First-principles data

GGA-PBE predicts that Al3GaS6 [R3, no. 146] (+0.75% uniaxial strain along [0001]) has a static dielectric constant of 18.9.

GGA-PBE gives Sc2GaN3 [P-3m1, no. 164] a static dielectric constant of 51.6.

PBE+D3(BJ) predicts that CsBr [Pm-3m] (on the lattice of CsCl) has a static dielectric constant of 6.2. Measurements on unstrained CsBr (Pm-3m) find a static permittivity of 6.38 (4.2 K).

PBE+D3(BJ) predicts that CdI2-type magnesium bromide [P-3m1, no. 164] (-0.5% biaxial strain in the (0001) plane) has a static dielectric constant of 6.2.

r²SCAN predicts that Mg2Cd2CaZnSe6 [Cm, no. 8] has a static dielectric constant of 8.3.

GGA-PBE gives zinc telluride (-1% biaxial strain in the (110) plane) (remark: doubtful) a static dielectric constant of 11.9. Experimentally, unstrained ZnTe (cubic, F-43m) has a static permittivity of 10.4 (300 K).

GGA-PBE gives zhangpeishanite (BaFCl) a static dielectric constant of 10.0.

r2SCAN+D4 gives Mg2ZnO3 [P-3m1, no. 164] (-1.6% uniaxial strain along [0001]) a static dielectric constant of 12.7.

GGA-PBEsol gives fluorite-type mercury(II) fluoride (at 2.5 GPa) (remark: doubtful) a static dielectric constant of 10.1.

GGA-PBEsol gives CaB2SnO6 [R-3, no. 148] (at 3 GPa) a static dielectric constant of 9.1.

GGA-PBE predicts that CaPbTi2O6 [P4mm] has a static dielectric constant of 28.5. Measurements on Ca0.50Pb0.50TiO3 (alloy) find a static permittivity of 525 (298 K, approximate, ~80 nm thick polycrystalline film).

PBE+D3(BJ) gives silicon diselenide [Ibam, no. 72] a static dielectric constant of 7.0.

PBE+D3(BJ) predicts that yttrium orthoaluminate [P3m1, no. 156] has a static dielectric constant of 12.8. When YAlO3 (Pnma) is measured, the static permittivity is 15.7 (at 10 GHz).

GGA-PBEsol predicts that 4H-silicon carbide (-1.6% uniaxial strain along [0001]) has a static dielectric constant of 10.6. Experimentally, unstrained SiC (4H, P63mc) has a static permittivity of 9.7 (300 K).

GGA-PBEsol gives tungsten dinitride [P-6m2, no. 187] (-1% uniaxial strain along [1-100]) a static dielectric constant of 13.7.

GGA-PBEsol gives Mg2CdZnO4 [Pm] (+2% biaxial strain in the (001) plane, other dimensions held) (remark: doubtful) a static dielectric constant of 8.7.

GGA-PBE predicts that cesium lithium chromate [F-43m, no. 216] has a static dielectric constant of 8.2.

r2SCAN+D4 gives magnesium selenide [R3m, no. 160] a static dielectric constant of 6.6.

GGA-PBE predicts that orthorhombic zinc germanium nitride has a static dielectric constant of 11.1.

GGA-PBEsol predicts that AlBN2 [P-4m2, no. 115] (+2.4% shear strain between [100] and [001]) has a static dielectric constant of 10.3.

GGA-PBEsol predicts that fergusonite yttrium niobate (+2.25% uniaxial strain along [001], other dimensions held) has a static dielectric constant of 21.9.

GGA-PBE gives cotunnite strontium fluoride (+2.4% shear strain between [001] and [010]) a static dielectric constant of 11.3. In the lab, unstrained SrF2 (fluorite, Fm-3m) shows a static permittivity of 6.2 (298 K).

GGA-PBEsol gives Ge3SiO8 [Cmmm] a static dielectric constant of 13.2.

GGA-PBEsol gives HZO [Pc, no. 7] (+1% biaxial strain in the (010) plane, other dimensions held) a static dielectric constant of 20.2. In experiments on Hf0.5Zr0.5O2 (ferroelectric orthorhombic, Pca21), the static permittivity is 40 (film, 10 nm, C-V measurement).

PBE+D3(BJ) gives WMoS3Se [P3m1] (remark: doubtful) a static dielectric constant of 12.9.

GGA-PBEsol gives In3GaP4 [P-43m] (remark: doubtful) a static dielectric constant of 14.6.

r²SCAN predicts that cubic sodium molybdate (+1% uniaxial strain along [001]) has a static dielectric constant of 6.0. Experiment gives unstrained Na2MoO4 (α, Fd-3m) a static permittivity of 4.1 (ceramic, at 13.394 GHz, sintered at 660 °C).

r²SCAN gives anti-Ruddlesden–Popper Ca4As2O [I4/mmm] a static dielectric constant of 23.3.

GGA-PBE predicts that rubidium tantalate [R3m, no. 160] has a static dielectric constant of 42.1. Measurements on RbTaO3 (Pm-3m) find a static permittivity of 1500 (300 K, LCR meter).

GGA-PBEsol predicts that LiH [Fm-3m] (-2% biaxial strain in the (111) plane) has a static dielectric constant of 13.3. Measurements on unstrained LiH (Fm-3m) find a static permittivity of 12.9 (298 K, 7Li isotope).

r2SCAN+D3(BJ)-ATM predicts that diamond (carbon) (+3% biaxial strain in the (001) plane, other dimensions held) has a static dielectric constant of 5.9. As measured, unstrained C (diamond, Fd-3m) has a static permittivity of 5.5.

r²SCAN gives orthorhombic perovskite sodium magnesium fluoride (+2.25% biaxial strain in the (001) plane, other dimensions held) a static dielectric constant of 7.8.